DFT results

CHf2N3Ta2 (P-6m2), W dopant on a Hf site, 1/8 substitution by r2SCAN → density of states within about 0.4 eV of the Fermi level 0.298 states/eV per atom
CHf2N (P4/mmm), neutral N-on-C antisite, 32-atom host supercell by PBE → density of states within about 0.4 eV of the Fermi level 0.231 states/eV per atom
La2MoN4Ti (P-6m2), C dopant on a N site (next to 3 La, 1 N and 3 Ti), 1/16 substitution by LDA → density of states within about 0.4 eV of the Fermi level 0.234 states/eV per atom
NiPdSi (P-62m), Pt dopant on a Pd site, dopant: Pt, 11.1% by LDA → density of states within about 0.4 eV of the Fermi level 0.234 states/eV per atom
ordered ReS1.5Se0.5 (Pm), Cl dopant on a Se site, 1/4 substitution by PBE+D3(BJ) → density of states within about 0.4 eV of the Fermi level 0.332 states/eV per atom
CuGaAl4O8 (F-43m), Ge substituting for Al, 1 in 8 by PBEsol → density of states within about 0.4 eV of the Fermi level 0.070 states/eV per atom
TaWCo6 (P-6m2) by r2SCAN+rVV10 → density of states within about 0.4 eV of the Fermi level 0.632 states/eV per atom, spin polarisation near the Fermi level -25.17 %, largest spin moment on one atom 0.720 μB
CaMnSi (P4/nmm), Ge dopant on a Si site, 1/8 substitution by PBE → density of states within about 0.4 eV of the Fermi level 0.719 states/eV per atom, spin polarisation near the Fermi level -19.16 %, net spin moment of the cell 15.53 μB, largest spin moment on one atom 2.161 μB
Ge7C (P3m1) by GFN1-xTB (tight binding) → density of states within about 0.4 eV of the Fermi level 0.160 states/eV per atom
AlIn3N2P2 (Cmm2), Hg dopant on an In site (site 2 of 2), dopant: Hg, 16.7% by PBEsol → density of states within about 0.4 eV of the Fermi level 0.162 states/eV per atom
RuSiW (P31m), Ge dopant on a Si site (3-fold site), 1/9 substitution by r2SCAN (remark: doubtful: the average over energy may be far from the value at the Fermi level itself, and can even change the other way) → density of states within about 0.4 eV of the Fermi level 0.806 states/eV per atom
WN (P63/mmc), neutral H interstitial, 36-atom cell by PBEsol → density of states within about 0.4 eV of the Fermi level 0.399 states/eV per atom
ordered Hf0.5Ti0.5Si2 (P21/m) by r2SCAN → density of states within about 0.4 eV of the Fermi level 0.242 states/eV per atom
CaCu5 (P6/mmm), neutral vacant Ca site, 36-atom host supercell by r2SCAN → density of states within about 0.4 eV of the Fermi level 0.349 states/eV per atom
HfMo2S8Zr (Pm) by LDA (remark: doubtful) → density of states within about 0.4 eV of the Fermi level 0.191 states/eV per atom
Ir2NiRuSi8 (Cmmm) by r2SCAN → density of states within about 0.4 eV of the Fermi level 0.335 states/eV per atom
Co2NiPt (Pmmm) by r2SCAN → density of states within about 0.4 eV of the Fermi level 0.826 states/eV per atom, spin polarisation near the Fermi level -67.20 %, largest spin moment on one atom 2.060 μB
CGe3Si4 (P1), N dopant on a C site, 1/4 substitution by PBE → density of states within about 0.4 eV of the Fermi level 0.128 states/eV per atom
fcc Ir by LDA → density of states within about 0.4 eV of the Fermi level 0.973 states/eV per atom
Cs4FP (Pmn21) by PBE (remark: doubtful) → density of states within about 0.4 eV of the Fermi level 0.330 states/eV per atom
Au3CuPd2SbSi3 (Pm) by LAK → density of states within about 0.4 eV of the Fermi level 0.335 states/eV per atom
NaAg2 (Fd-3m), neutral N interstitial, 24-atom cell by LAK → density of states within about 0.4 eV of the Fermi level 0.260 states/eV per atom
AsLiMn (P4/nmm) by r2SCAN (remark: not the ground state) → density of states within about 0.4 eV of the Fermi level 0.568 states/eV per atom, spin polarisation near the Fermi level 4.50 %, largest spin moment on one atom 3.274 μB; vs experiment: AsLiMn (tetragonal, antiferromagnetic, P4/nmm): ordered moment 3.72 μB (for Mn, 1.6 K, neutron powder diffraction)
ordered CuS0.5Se0.5 (P3m1), Sb dopant on a Se site (site 3 of 3), dopant: Sb, 16.7% by PBE → density of states within about 0.4 eV of the Fermi level 0.345 states/eV per atom